formula	space group	case	functional	remark	result	experiment
monoclinic B2Al3In3Sb4As4	C2	-	PET-OMat-S (machine-learned potential)	-	mean atomic volume 25.9 Å3/atom	-
Ta3TiVC5	R3m	Zr substituting for Ta (site 3 of 3), 1 in 12	BLYP	doubtful: it includes the strain energy of another functional's geometry	substitutional energy -0.60 eV	-
orthorhombic RhSnPb	Ima2	-	LDA	doubtful: it includes the strain energy of another functional's geometry	mixing enthalpy with respect to I4/mcm RhSn2 and I4/mcm RhPb2 16.98 meV atom⁻¹	-
tetragonal RuRhCo	I4mm	neutral cobalt-on-rhodium antisite defect, supercell of 27 atoms	PBEsol	-	density of states within about 0.4 eV of the Fermi energy 1.350 states/eV per atom; electron spin polarization in an energy window around E_F -4.24 %; net spin magnetic moment per cell 9.076 μ_B; maximum local spin moment 0.991 μ_B	-
monoclinic Cd5ZnS6	Pm	-	vdW-DF3-opt2	-	calculated max. energy gap near E_F 0.975 eV; calculated HOMO-LUMO energy gap ΔE_HL 0.975 eV	-
rhombohedral GaAl6Sb7	R3m	neutral antimony vacancy (site 2 of 7), supercell of 42 atoms	HSE06	-	calculated HOMO-LUMO energy gap ΔE_HL 0.000 eV	-
Cu2SnBr6	-	neutral copper-on-tin antisite defect in a sheet, supercell of 36 atoms	HSE06	doubtful	calculated max. energy gap near E_F 0.573 eV	-
Ni2Cu3Ag3Al2	Pm	-	PBEsol+DMFT	-	largest screened d-shell local moment in the paramagnetic phase 0.403 μ_B; largest equal-time local magnetic moment of any d shell 1.025 μ_B; QP mass enhancement 1.980	-
trigonal RbSe	P31m	-	PBE0	-	calculated max. energy gap near E_F 2.681 eV; calculated HOMO-LUMO energy gap ΔE_HL 2.681 eV	-
SrScP	-	(100)-oriented film, ca. 10 Å thick, in the ordered crystal's own setting	optB88-vdW	-	density of states within about 0.2 eV of the Fermi energy 0.861 states/eV per atom	-
tetragonal HfAuAg	P4/nmm	-	PBEsol	-	minimum optical phonon frequency ω_min at the Γ point (imaginary modes negative) 76.44 1/cm	-
tetragonal Co2HfSi2	I4/mmm	-	rev-vdW-DF2	-	density of states within about 0.4 eV of the Fermi energy 0.559 states/eV per atom	-
triclinic Te3Se8IO3	P1	intermediate pair	PBEsol+D3(BJ)	-	calculated max. energy gap near E_F 0.848 eV; calculated HOMO-LUMO energy gap ΔE_HL 0.848 eV	-
trigonal GaAl3P2As2	P3m1	(11-20)-oriented surface, 7.9 Å slab	LDA	doubtful: it includes the strain energy of another functional's geometry	E_surf 0.87 J/m2	-
monoclinic Cd3HgSn2Si2P8	C2	-	PBEsol	-	ΔH_f -0.07 eV/atom	-
trigonal Nb10Si7	P-31m	-	HSEsol	-	density of states within about 0.4 eV of the Fermi energy 0.393 states/eV per atom	-
monoclinic La3Cu2Zn7	C2/m	gold on the copper site, 1-in-6 replacement	HSE06	-	substitutional energy -0.76 eV	-
hexagonal NbAu2	P6/mmm	yttrium on the niobium site, 1-in-9 replacement	HSE06	doubtful	substitutional energy -1.94 eV	-
cubic dysprosium monoselenide (DySe)	Fm-3m	(001)-oriented surface, 11.5 Å slab	PBEsol	-	work function φ 2.59 eV	-
B2 nickel monoaluminide	-	ruthenium on the nickel site, 1-in-16 replacement	LAK	-	density of states within about 0.4 eV of the Fermi energy 0.467 states/eV per atom	-
orthorhombic NbCo6Al5	Cmmm	-	PBEsol	-	lattice parameter a 4.068 angstrom; b-axis lattice constant 12.19 angstrom; unit-cell edge length c 5.714 angstrom	-
MgY2Sc	P4/mmm	(110) surface, 5.0 Å film	r2SCAN	-	calculated bandgap energy 0.00 eV	-
cubic potassium hexahydridosilicate (K2SiH6)	Fm-3m	-	HSE06	-	lattice parameter a 7.810 angstrom	a = 7.843 Å (powder X-ray diffraction)
tetragonal NbPd14Ag	P4/mmm	neutral palladium vacancy (site 3 of 5), supercell of 32 atoms	vdW-DF	-	density of states within about 0.4 eV of the Fermi energy 1.076 states/eV per atom	-
trigonal CsAgSnCl6	P312	(11-20)-oriented surface, 6.8 Å slab	HSEsol	-	E_vac − E_CBM 4.61 eV	-
orthorhombic Ce2YCd9	Immm	-	PBEsol+SOC	-	density of states within about 0.4 eV of the Fermi energy 1.499 states/eV per atom; maximum local spin moment 0.751 μ_B; highest atom-resolved orbital moment m_L in absolute value 0.769 μ_B	-
MgHf5N6	C2/m	-	r2SCAN	-	mean atomic volume 11.3 Å3/atom	-
SrCuGe	P-6m2	(11-20) surface, 12.5 Å film	TM	doubtful	density of states within about 0.2 eV of the Fermi energy 0.525 states/eV per atom	-
monoclinic NbVS4	C2/m	-	SevenNet-0 (machine-learned potential)	doubtful: it includes the strain energy of another functional's geometry	mixing enthalpy with respect to P63/mmc NbS2 and P63/mmc VS2 14.59 meV atom⁻¹	-
HfNb2Se6	-	atomically thin sheet	HISS	-	density of states within about 0.4 eV of the Fermi energy 0.373 states/eV per atom	-
tetragonal Co3NiAg2Al6	I4mm	-	r2SCAN	-	mean atomic volume 13.1 Å3/atom	-
CeBr3	P63/m	(10-10) surface, 13.8 Å film	r2SCAN	-	total magnetic moment per atom 0.25 μB/atom	-